First-principles data

Q: What does PBEsol give for CrIr<sub>3</sub> [Pm-3m, No. 221]?
A: The cell volume per atom is 13 Å3/atom.

Q: What does PBEsol+SOC give for Li6UO6 [R-3m] (+3% uniaxial strain along [1-100], other dimensions held)?
A: The calculated energy gap is 1.8 eV.

Q: What does SevenNet-0+D3(BJ) (machine-learned potential) give for ordered AlAs<sub>0.2</sub>Sb<sub>0.8</sub> [I-4, No. 82]?
A: The bulk modulus B is 57 GPa.

Task: estimate the PET-OMat-S+D3(BJ) (machine-learned potential) result for alpha-carbon tetrafluoride.
Answer: cell volume per atom 14 Å3/atom
Measurements on CF4 (C2/c) find a volume of 13.32 Å³/atom (diffraction).

Task: estimate the PET-OMAD-S (machine-learned potential) result for Sc<sub>4</sub>Sb<sub>2</sub>PSe [P4/mmm, No. 123].
Answer: formation energy per atom -1.3 eV atom⁻¹

Task: estimate the HISS result for MnGeN2 [P63/mmc].
Answer: C13 105.8 GPa, C33 751.4 GPa, C44 154.0 GPa, largest on-site spin moment 2.918 Bohr magnetons, Voigt-Reuss-Hill Poisson ratio ν<sub>VRH</sub> 0.204 and v<sub>L</sub> (polycrystal) 8.323 km/s
As measured, MnGeN2 (phase not stated) has an ordered moment of 4.8 μB (for Mn, 4.2 K).

Q: What does HSE06 give for W<sub>2</sub>Mo<sub>3</sub>Ni [Pmmm, No. 47]?
A: The calculated energy gap is 0.0 eV.

Q: What does HSE06 give for CaInI<sub>3</sub> [P2<sub>1</sub>/m, No. 11]?
A: The calculated energy gap is 3.4 eV.